First-principles data

rock-salt SrS (space group Fm-3m, cubic) / DFT (PBEsol) (remark: without LO-TO splitting) / highest optical phonon frequency at Γ: 185 cm^-1; vs measured: zone-centre TO phonon 185 cm⁻¹
half-Heusler LiZnP / DFT (PBEsol) (remark: without LO-TO splitting) / highest optical phonon frequency at Γ: 379 cm^-1; vs measured: highest zone-centre phonon 363 cm⁻¹ (Raman scattering)
hcp Hf (space group P63/mmc, hexagonal), pressurized to 4.5 GPa / DFT (PBE) (remark: without LO-TO splitting) / highest optical phonon frequency at Γ: 112 cm^-1
fluorite-type PtAl2 (space group Fm-3m, cubic), pressurized to 3 GPa / AM05 (remark: without LO-TO splitting) / highest optical phonon frequency at Γ: 316 cm^-1
fluorite CaF2, pressurized to 16 GPa / DFT (PBE) (remark: without LO-TO splitting) / highest optical phonon frequency at Γ: 385 cm^-1; vs measured: CaF2 (fluorite, Fm-3m) at ambient pressure: highest zone-centre phonon 323 cm⁻¹ (single crystal, 300 K, Raman spectroscopy)
wurtzite CdS (space group P63mc, hexagonal), (0001) biaxial strain, ε = +1.5% / DFT (PBEsol) (remark: without LO-TO splitting) / highest optical phonon frequency at Γ: 290 cm^-1; vs measured: CdS (F-43m): highest zone-centre phonon 246 cm⁻¹ (film, 4.1 nm, 100 K, in situ resonant Raman)
MgCu2-type HfMo2 / PET-OMAD-S (machine-learned potential) (remark: without LO-TO splitting) / highest optical phonon frequency at Γ: 330 cm^-1
ceria (CeO2) (space group Fm-3m) / DFT (PBEsol) (remark: without LO-TO splitting) / highest optical phonon frequency at Γ: 435 cm^-1; vs measured: highest zone-centre phonon 465 cm⁻¹ (fluorite)
ZB GaAs, pressurized to 0.5 GPa / DFT (PBEsol) (remark: without LO-TO splitting) / highest optical phonon frequency at Γ: 265 cm^-1; vs measured: GaAs (F-43m) at ambient pressure: highest zone-centre phonon 269 cm⁻¹ (far-infrared ellipsometry)
Ag3Cu3Sn2 (space group P-6m2, hexagonal) / MACE-MPA-0 (machine-learned potential) (remark: without LO-TO splitting) / highest optical phonon frequency at Γ: 163 cm^-1
wurtzite AlN (space group P63mc, hexagonal), pressurized to 20 GPa / PET-OMAD-S (machine-learned potential) (remark: without LO-TO splitting) / highest optical phonon frequency at Γ: 782 cm^-1; vs measured: AlN (F-43m): highest zone-centre phonon 646 cm⁻¹ (film, infrared spectroscopic ellipsometry)
layered LiCoO2 (space group R-3m) / PET-OMAD-S (machine-learned potential) (remark: without LO-TO splitting) / highest optical phonon frequency at Γ: 594 cm^-1; vs measured: highest zone-centre phonon 595 cm⁻¹ (rhombohedral layered, Raman spectroscopy)